First-principles data

Formula; Space group; System; Functional; Theoretical band gap [eV]; measured
diamond cubic Si(111) surface; -; 9.4 Å thick hydrogen-passivated film; HSE06; 1.76; bulk Si (cubic, Fd-3m): band gap = 1.12 eV (298 K)
trigonal AuCdSn2(10-10) surface; P-3m1; 11.7 Å thin film; PBE; 0.00; -
monoclinic In2AlP2As(010) surface; Cm; 10.3 Å thin film; PBE+D3; 1.13; -
zinc-blende GaN(110) surface; F-43m; 9.5 Å thin film; PBE0@PBE; 3.49; bulk GaN (zincblende, F-43m): band gap = 3.3 eV (0 K, direct)
TiTaCAl; R3m; (11-20) surface, 7.7 Å film; optB88-vdW; 0.00; -
monoclinic GeSiO4(001) surface; P21/c; 9.4 Å thin film; PBE+D3(BJ); 2.49; -
2H-WSSe; P63mc; sheet, number of layers: 2; HSE06; 1.52; WSSe (P3m1): optical gap = 1.84 eV (film, 1 layer, photoluminescence band centre)
matlockite (PbFCl); P4/nmm; -; PBEsol; 3.28; optical gap = 4.59 eV (single crystal, transmission edge)
rock-salt PbSe(001) surface; Fm-3m; 12.2 Å thin film; PW91; 1.00; bulk PbSe (rocksalt, Fm-3m): band gap = 0.26 eV (direct)
cubic LiF; Fm-3m; -; HSE06@PBE; 11.44; band gap = 13.7 eV (single crystal, direct)
rhombohedral Pb4SnS2Te3; R-3m; -; r2SCAN; 0.58; -
cubic Cs2GeI6; Fm-3m; -; r2SCAN; 0.00; -
cubic CsI(110) surface; -; 9.9 Å thin film; HSE06; 4.19; bulk CsI (Pm-3m): band gap = 6.2 eV
NbMoPd2Si2; Pmn21; (100) surface, 7.4 Å film; vdW-DF-C09; 0.00; -
rhombohedral GeSi3; R3m; -; PBE; 0.55; -
monoclinic ZrSi2N4; Pm; -; GFN1-xTB (tight binding); 1.31; -